DFT results

Compound & Space group & System & observed & Functional & Remark & Magnetic moment [μ_B/atom] \\
\hline
Co2PtNi & I4/mmm & -3% biaxial strain in the (100) plane & - & LDA (VWN) & - & 1.13 \\
NiPSe$_3$ & No. 12 & under biaxial strain of +3.6% in the (001) plane & - & optB86b-vdW & not the ground state & 0.33 \\
Er$_2$BiTe & No. 166 & - & - & r2SCAN & doubtful: the cell isn't fully relaxed & 1.33 \\
CaCoMnGe2 & I-4m2 & - & - & PBEsol & - & 0.47 \\
MnFeCoSi & F-43m & - & saturation moment per atom 1.012 μB (5 K, SQUID magnetometry) & PBEsol & - & 1.00 \\
NbVRh$_2$Pt$_2$Zn$_2$ & No. 21 & - & - & r2SCAN & - & 0.12 \\
MgFePt$_2$ & No. 123 & - & - & BEEF-vdW & - & 0.88 \\
CoPt5 & P4/mmm & - & - & vdW-DF-C09 & - & 0.48 \\
L10 MnPd & - & ε_[110] = -2.25%, uniaxial & - & SCAN & - & 0.00 \\
Ti3Mo2Co & P4/mmm & - & - & PBEsol & - & 0.04 \\
Mn3Ga & Fm-3m & - & Mn3Ga (cubic D0_3, Fm-3m): saturation moment per atom 0.133 μB (film, 300 K, on V-buffered MgO, possible atomic disorder) & r2SCAN & - & 0.95 \\
FrRuF6 & R-3m & - & - & r2SCAN+rVV10 & - & 0.38 \\
FeGe2 & I4/mcm & +2.4% biaxial strain in the (110) plane & - & HSE06 & - & 0.77 \\
MoWCo$_6$ & No. 65 & - & - & LDA & - & 0.26 \\
Heusler FeCo$_2$In & - & - & - & PBEsol & - & 1.27 \\
Rh$_2$Fe$_3$ & No. 139 & - & Fe0.6Rh0.4 (alloy): saturation moment per atom 2.26 μB (0 K) & WC & - & 2.21 \\